r²SCAN predicts that In substituting for Sn in KSn2Cl5 (I4/mcm) (12.5% In) has a net spin magnetization integrated over the cell of 1 μB and a largest on-site spin moment of 0.264 μB.

PET-OMAD-S (machine-learned potential) gives WSiC₂ (R3m) a Voigt–Reuss–Hill shear modulus of 82.90 GPa, an E_VRH of 221.9 GPa, a c11 of 351.0 GPa, a c12 of 143.9 GPa, a c13 of 158.2 GPa and a c33 of 450.8 GPa.

HSE06@PBE predicts that a sheet of gamma-InSe (R3m) (2 layers) has a theoretical energy gap of 1.61 eV. When InSe (R3m) is measured, the band gap is 1.55 eV (nanostructure, 4 layers, 300 K, Photoluminescence).

MACE-MPA-0 (machine-learned potential) predicts that Sn₄Si₄C₅Ge₃ (Pm) has an atomic volume of 17.3 Å³/atom.

PBE+D3(BJ) gives Cl substituting for Se (site 2 of 3) in W2SSe3 (P3m1) (1 in 12) a lattice constant a of 3.235 Å, a c-axis lattice parameter of 12.61 Å and an atomic volume change ΔΩ/Ω0 of -0.875 %.

PBE+D3(BJ) predicts that a Te atom occupying a Se lattice site (TeSe) in TiSnS₃Se (P3m1) (1/4 substitution) has a lattice constant a of 3.567 Å, a c-axis lattice parameter of 11.86 Å, an average distance from the impurity site to the 3 nearest atoms of 2.801 Å and an atomic volume change ΔΩ/Ω0 of 1.884 %.

revPBE predicts that B2 CoFe(110) surface (8.0 Å thick) has an electron work function of 4.42 eV.

SevenNet-l3i5 (machine-learned potential) predicts that a neutral O self-interstitial (Oᵢ) in OsPtO₄ (Cmmm) (24-atom host supercell, chemical potentials taken from the elemental phases) has a formation enthalpy of 2.11 eV.

WC predicts that PtSn₄(110) surface (Ccce) (5.6 Å thick) has a mean density of states in a window of roughly ±0.2 eV centred on EF of 0.416 states/eV per atom.

PBEsol gives the (100) surface of Nb5V2 (C2/m) (9.3 Å film) a surface formation energy of 2.45 J/m².

SCAN gives InGa₂As₃(010) surface (Imm2) (18.7 Å thick) a theoretical direct gap Eg,dir of 0.761 eV.

PBE+D3 predicts that an ultrathin sheet of cadmium iodide (CdI₂) (R3̄m) (3 layers thick) has an E_vac − E_CBM of 3.95 eV.

r²SCAN+D3(BJ) predicts that an ultrathin sheet of orthorhombic silicon diphosphide (Pbam) (1L) has a cleavage energy of 0.33 J/m².

PBEsol gives a neutral O vacancy (site 1 of 2) in Na2LiN3O6 (Cm) (24-atom cell) a net spin magnetization integrated over the cell of 2 μB.

r²SCAN predicts that Hf₂ZrTiN₄ (I4/mmm) has a mean density of states in a window of roughly ±0.4 eV centred on EF of 0.365 states/eV per atom.

r²SCAN+D4 gives NaLiH₂ (P4/mmm) a bulk elastic modulus of 29 GPa.

r²SCAN+rVV10 predicts that PbCdSeTe(112̄0) surface (R3m) (4.3 Å thick) has a VBM depth below vacuum of 5.26 eV.

r²SCAN predicts that a neutral vacant Ge site (VGe) (next to 5 Ge, 4 Mo and 1 W) in WMo₃Ge₄Si₄ (P4mm) (24-atom host supercell, chemical potentials taken from the elemental phases) has a formation enthalpy of 1.71 eV.

HSE06 predicts that a neutral N vacancy (site 4 of 4) in α-Si3N4 (P31c) (28-atom cell) has a theoretical largest Eg near the Fermi energy of 3.585 eV, a theoretical E_LUMO − E_HOMO of 0.000 eV, a net spin magnetization integrated over the cell of 1 μB and a largest on-site spin moment of 0.116 μB. Measurements on undoped Si3N4 (P31c) find an optical gap of 5.6 eV (powder, diffuse reflectance edge).

PBEsol predicts that SiGe(0001) surface (P6₃/mmc) (H-terminated 19.3 Å slab) has a nucleus-to-nucleus film thickness excluding hydrogen atoms of 16.72 Å and a minimum interatomic distance excluding H atoms of 2.342 Å.

PBE+D3(BJ) gives TiMoS₂Se₂ (P3m1) a lattice constant a of 3.284 Å and a c-axis lattice parameter of 24.49 Å.

PBE predicts that WC-type niobium nitride(112̄0) surface (P6̄m2) (8.8 Å thick) has a mean density of states in a window of roughly ±0.2 eV centred on EF of 0.539 states/eV per atom.

optB86b-vdW predicts that the (100) surface of Li2MgZrO4 (I-4m2) (10.5 Å film) has a VBM depth below vacuum of 5.37 eV.

RPBE predicts that thallium (Tl) (Im3̄m) (remark: doubtful) has a mean density of states in a window of roughly ±0.2 eV centred on EF of 0.477 states/eV per atom.

PBEsol predicts that wurtzite cadmium telluride(101̄0) surface (4.0 Å thick) has a ⟨dNN⟩ of 2.738 Å, a slab thickness between the outermost nuclei of 2.064 Å and a separation of the closest pair of atoms of 2.738 Å.

PBE gives a (110)-oriented slab of tungsten (W) (roughly 11 Å in thickness, outermost W sites occupied by Nb) an electron work function of 4.57 eV.

PBE gives beta-GaAlO₃(100) surface (17.5 Å thick) an E_vac − E_CBM of 3.58 eV.

PBE+D3(BJ) predicts that an ultrathin sheet of Janus PtSSe (P3m1) (5 layers thick) (remark: doubtful) has an electron work function of 5.62 eV.

PW91 predicts that Li₂TaNbO₆ (R3) has a theoretical energy gap of 4.01 eV.

LDA predicts that a neutral Ga-on-In antisite (site 4 of 4) in In4GaAlN6 (P3m1) (36-atom cell) has a theoretical largest Eg near the Fermi energy of 0.415 eV and a theoretical E_LUMO − E_HOMO of 0.415 eV.

PET-OMat-S+D3(BJ) (machine-learned potential) gives a S atom occupying a Br lattice site (SBr) (next to 2 Hg) in CdHgBr₄ (P4̄m2) (+0.75% (001) epitaxial strain, dopant fraction 1/16) a substitutional energy of 1.86 eV.

GFN1-xTB (tight binding) gives c-boron nitride an atomic volume of 5.9 Å³/atom. In experiments on it, the volume is 5.91 Å³/atom (diffraction).